Calculated properties

## Mn4FeRu [Cmmm]
r²SCAN results
heat of formation: -0.04 eV/atom

## Ba2PdTiO6 [Fm-3m]
r²SCAN results
magnetic moment per atom: 0.00 μB per atom

## KBO2 [Cmc2_1]
r²SCAN results
heat of formation: -2.42 eV/atom
lab value: KBO2 (R-3c): formation enthalpy = -994.96 kJ/mol (298 K)

## TlLu5Se8 [C2/m]
r2SCAN+rVV10 results
heat of formation: -1.90 eV/atom

## VO [Cm]
r2SCAN+U results
largest atom-resolved magnetic moment: 2.16 μ_B
magnetisation μ_0M: 0.00 T
E(lowest non-FM order) − E(FM): -429 meV per magnetic atom

## ScIr3H [Pm-3m]
GGA-PBE results
magnetic moment per atom: 0.00 μB per atom

## Fe5Rh3O12 [P1]
r²SCAN results
calculated band gap E_g: 0.58 eV

## CaPtAs [I4_1md]
r²SCAN results
heat of formation: -1.15 eV/atom

## SBr2 [Cc]
r²SCAN results
ion-clamped dielectric constant: 4.84

## LaZn4 [Cmcm]
GGA-PBE results
heat of formation: -0.34 eV/atom
lab value: formation enthalpy = -162 kJ/mol (give or take 0.031, at 298 K, by solution calorimetry in tin)

## CrZnAl2 [I4/mmm]
r²SCAN results
mass density: 4.87 g cm⁻³
decomposition energy (negative if stable): 64 meV/atom
cohesive energy E_c: 3.13 eV/atom
total density of states (TDOS) at E_F: 0.38 per eV per atom

## CaAl2P2 [R-3m]
r²SCAN results
calculated band gap E_g: 0.48 eV

## NaCoGeO4 [P2/c]
r²SCAN results
mass density: 4.72 g cm⁻³
decomposition energy (negative if stable): 9 meV/atom
cohesive energy E_c: 4.75 eV/atom

## Cs2NiI4 [I4/mmm]
r2SCAN+rVV10 results
magnetic moment per atom: 0.00 μB per atom

## Na3Pt2AuPb3 [P-62m], non-spin-polarized
r²SCAN results
elastic shear modulus: 10 GPa
Young modulus: 29 GPa

## K2CuCrF6 [Fm-3m]
r²SCAN results
mass density: 3.77 g cm⁻³
cohesive energy E_c: 4.19 eV/atom

## β-PdBi
r²SCAN results
heat of formation: -0.26 eV/atom

## NaNb(BO3)2 [R-3]
r²SCAN results
mass density: 3.55 g cm⁻³
decomposition energy (negative if stable): 27 meV/atom
cohesive energy E_c: 6.34 eV/atom

## Ba2CoTeO6 [Fm-3m]
r2SCAN+U results
mean atomic volume: 13.6 A^3/atom

## BaPa2O6 [P63/mcm]
HSE results
calculated minimum vertical gap between the valence and conduction bands: 5.26 eV
calculated fundamental gap including spin–orbit effects: 4.92 eV

## K4Sb2S7 [Fmm2]
HSE results
calculated minimum vertical gap between the valence and conduction bands: 2.96 eV

## Li3Cr2O5 [P-1]
r2SCAN+U results
largest atom-resolved magnetic moment: 2.34 μ_B
magnetisation μ_0M: 0.00 T
E(lowest non-FM order) − E(FM): -11 meV per magnetic atom

## LiMgRhCl6 [P2/c], element: Li
r²SCAN results
calculated energy gap E_g of the framework with all Li atoms removed: 0.00 eV

## KNbWO6 [Ima2]
r²SCAN results
magnetic moment per atom: 0.00 μB per atom